Simulation summary

Crystal	Space group	Case	experimental value	Functional	Remark	Calculated VBM–CBM gap [eV]
Bi2Se2Te	R3m	-	Bi2Se2Te (alloy, R-3m): band gap = 0.25 eV (ARPES at 10-80 K)	rev-vdW-DF2	-	0.23
GaAl2P2As	I-4m2	(001) biaxial strain, ε = +4.5%	-	LDA	-	0.90
Li4HgP2	R-3m	-	-	PBE0	-	1.73
Co2CrSe4	P-42m	-	-	rVV10	-	0.00
Cd5HgS4Se2	C2	-	-	HISS+SOC	-	1.70
bismuth trisulfide	P2_1/m	constrained to the Bi2Se3 lattice	unstrained Bi2S3 (orthorhombic, Pnma): band gap = 1.3 eV	CAM-B3LYP	-	4.19
hexagonal trisodium phosphide	P6_3/mmc	-	-	r2SCAN	-	1.02
PtIrNi2Si2	P3m1	-	-	N12	doubtful: it relaxed to a cell whose proportions differ from the given one's by over 8%	0.00
PbFe2S4	I4/m	-	-	LDA+U	-	0.90
ordered Sr0.5Ca0.5SnTeS	P2/m	-	-	HSE06	-	1.45
YCo2SiAs	I4mm	-	-	HISS	-	0.00
Ti4CdAg	P4/mmm	-	-	HISS	-	0.00
A15 V3Ge	Pm-3n	-1.5% uniaxial strain along [001]	unstrained V3Ge (Pm-3n): band gap = 0 eV (a metal, no gap)	HSE06	-	0.00
BaCaPF	P4/nmm	-	-	DD-PBE0	-	2.86
Rb3InP2	Ibam	-	-	PBEsol	-	0.56
Mg2ZnS3	P-3m1	-	-	B3LYP	-	3.00
Pr2Sn2O5S2	I4/mmm	constrained to the Pr2Ti2O5S2 lattice	-	HSE06	doubtful	2.49
sodium bismuth disulfide	R-3m	-	NaBiS2 (alloy, Fm-3m): band gap = 1.4 eV (nanostructure, optical absorption)	r2SCAN	-	1.82
W2V3	Fmmm	constrained to the Ta2V3 lattice	-	HSE06	-	0.00
PtNi4	I4/m	-1.5% strain applied along the [110] axis	-	PBEsol	-	0.00
Sc3CdGa2	P4/mmm	-	-	HSEsol	-	0.00
HfZrV2Ge2	P4mm	-	-	HSE12	-	0.00
CsInF3	Fm-3m	-	-	HSE06	-	3.71
Cs3Rb2CuSb2	R-3m	strained +3% in shear between [0001] and [11-20]	-	HISS	-	1.81